Computed values

Zn₈In₈PO₁₉ [No. 160]; r²SCAN+D3(BJ)-ATM; largest spin moment on one atom: 0.320 μB
ordered Hf₀.₅Zr₀.₅SnS₄ [No. 10]; r²SCAN+D3(BJ); energy of formation: -1.17 eV per atom
tetragonal KBH₄, (100) face, film 4.6 angstroms in thickness; HISS; ionization potential: 8.14 eV
HfMoSb₄ [No. 8], Mo_{Hf}×, 48-atom host supercell, chemical potentials taken from the elemental phases; DFT-r2SCAN; defect formation energy: 1.72 eV
K₂BaCuN₆O₁₂ [No. 69], Ba_{K}×, 44 atoms per supercell; DFT-r2SCAN; mean outward shift of the defect site's first shell of neighbours: -0.141 Å; largest shift of a host atom: 0.235 Å
pyrite-type RuO₂; r²SCAN+D3(BJ); density of states within about 0.4 eV of the Fermi level: 0.503 states/eV per atom
TaNb₂Mo₄W₄ [No. 12]; DFT-PBEsol; volume: 16.0 Å³ per atom
double perovskite Ba₂CdTeO₆, (110) face, film 11.8 angstroms in thickness; DFT-HSE06; calculated band gap: 2.53 eV [lab value: bulk Ba2CdTeO6 (I4/m): band gap 3.3 eV (powder, diffuse reflectance)]
ZnAl₄GeN₆ [No. 8], V_{N}× (site 3 of 4), 36-atom host supercell, chemical potentials taken from the elemental phases; DFT-PBEsol; defect formation energy: 3.91 eV
Pd₈AgZn₂ [No. 12], (100) face, film 6.5 angstroms in thickness; DFT-r2SCAN; work function: 4.72 eV
2H-CuAlO₂, Ta_{Cu}, x_Ta = 12.5%; DFT (LDA) (remark: doubtful: the moment doesn't fit the electron count, so bands are partly filled on this k-mesh); net spin moment of the cell: 1.078 μB; largest spin moment on one atom: 0.441 μB
Mn₄Pt₂CuAg [No. 21]; DFT-HSE06 (remark: not the ground state); Poisson's ratio (Hill average): 0.338; longitudinal speed of sound in a polycrystal: 4.133 km/s; transverse speed of sound in a polycrystal: 2.046 km/s; elastic Debye temperature: 273.2 K